{"compound": "S6Sn2V3", "space_group": "R-3", "method": "DFT (r2SCAN)", "average volume per atom [Å³/atom]": 20.2}
{"compound": "BiKSe2", "space_group": "R-3m", "experimental value": "volume = 30.22 Å³/atom (298 K, diffraction)", "method": "r2SCAN+rVV10", "average volume per atom [Å³/atom]": 30.0}
{"compound": "La3SbSe4Sr", "space_group": "P21/m", "method": "DFT (r2SCAN)", "net spin moment [Bohr magnetons per atom]": 0.00}
{"compound": "Fe4LaSi2", "space_group": "I4/mcm", "method": "DFT (r2SCAN)", "theoretical density [g/cc]": 6.62, "E_hull (compound itself excluded from the hull) [meV per atom]": 123, "cohesive energy Ec [eV atom⁻¹]": 4.83, "electronic DOS g(EF) [per eV per atom]": 0.60}
{"compound": "As4K4Ti2Zn", "space_group": "P-42m", "method": "DFT (r2SCAN)", "enthalpy of formation [eV atom⁻¹]": -0.64}
{"compound": "BiFe3O7Sr", "space_group": "P21", "method": "r2SCAN+U", "enthalpy of formation [eV atom⁻¹]": -1.85}
{"compound": "CoSi2Y4", "space_group": "P-6", "method": "DFT (r2SCAN)", "maximum local moment m_max [μB]": 1.41, "net magnetization [T]": 0.08, "absolute value of the spin polarization at EF [%]": 41, "ferromagnetic stabilization energy relative to the lowest competing magnetic order [meV per magnetic atom]": 14}
{"compound": "Ag2Ti", "space_group": "P-3m1", "method": "r2SCAN+D4", "average volume per atom [Å³/atom]": 17.0}